Simulation summary

DFT (PBEsol) gives KLuS₂ (No. 166) an orientationally averaged effective hole mass (harmonic average) of 0.475 m₀, a shear modulus (VRH average) of 32.33 GPa, a Young's modulus E in the Hill approximation of 79.53 GPa, a single-crystal elastic constant C11 of 101.0 GPa and a single-crystal elastic constant C12 of 25.31 GPa.
PBE+D3(BJ) gives ordered AlAs₀.₅Sb₀.₅ (No. 115) a single-crystal elastic constant C13 of 47.00 GPa, a single-crystal elastic constant C33 of 92.96 GPa, a single-crystal elastic constant C44 of 43.43 GPa, a Poisson's ratio ν_H in the Hill approximation of 0.270, a hardness (Vickers, empirical estimate) of 5.115 GPa and a longitudinal wave speed c_L in a polycrystal of 5.169 km s⁻¹.
In experiments on unstrained Cu2O (Pn-3m), the hole mass is 0.58 m_e (cyclotron resonance). RPBE gives Cu2O (Pn-3m) (+1% biaxial strain in the (001) plane) an orientationally averaged effective hole mass (harmonic average) of 0.397 m₀.
Experiment gives unstrained AuIn2 (Fm-3m) a resistivity of 8 μΩ cm (295 K, quoted from Jan et al.). DFT (r2SCAN) predicts that AuIn₂ (No. 225) (biaxial ε_∥ = -3%, (001) plane) has a ρ(300 K) of 6.9 μΩ cm.
optB88-vdW gives TiSi2-type RuAl₂ (remark: doubtful: the gap is so narrow that the bands may be crossed or inverted) a calculated direct band gap of 1.236 eV.
optB88-vdW gives Ruddlesden-Popper Ba₂SnO₄ (uniaxial [001] strain of +1.6%, laterally clamped) (remark: doubtful) an orientationally averaged effective hole mass (harmonic average) of 1.373 m₀.
RPBE predicts that B₂AsSb (No. 160) ([0001] axis strained uniaxially by +1.5%) has an orientationally averaged effective hole mass (harmonic average) of 0.220 m₀, an energy relative to the unstrained structure of 2.845 meV per atom and a stress along the uniaxial loading direction (positive for tension) of 3.687 GPa.
Experiment gives unstrained Pd (Fm-3m) a resistivity of 10.8 μΩ cm (293 K). DFT (r2SCAN) predicts that Pd (No. 225) ((001) biaxial strain, ε_∥ = +2.25%, ε_⊥ = 0) has a ρ(300 K) of 12.0 μΩ cm.
DFT (PBE) gives NiAs-type NiTe (No. 194) (remark: doubtful) a mean density of states in a window of roughly ±0.2 eV centred on E_F of 0.626 states/eV per atom and an average Fermi velocity of 4.695 10⁵ m/s.
DFT (r2SCAN) gives NaZnN (No. 216) a D_calc of 4.639 g/cm³, an average nearest-neighbor distance of 2.283 Å, a unit-cell parameter a of 5.273 Å and a mean bond length between the Na site and its 4 nearest neighbours of 2.283 Å.
GW (G₀W₀@PBE) gives α-LiAlO2 (R-3m) a calculated direct band gap of 9.345 eV.
DFT (r2SCAN) predicts that CaCu2Sb2 (P-3m1) has a ρλ figure of merit for c-axis transport of 20.16 10⁻¹⁶ Ω m².